Simulation summary

As measured, ZnS (R3m) has a volume of 19.85 Å³/atom (15-layer polytype, diffraction). When 15R-ZnS (started as R3m (form 2)) is calculated with MACE-MPA-0 (machine-learned potential), the cell volume per atom is 20.2 Å^3/atom.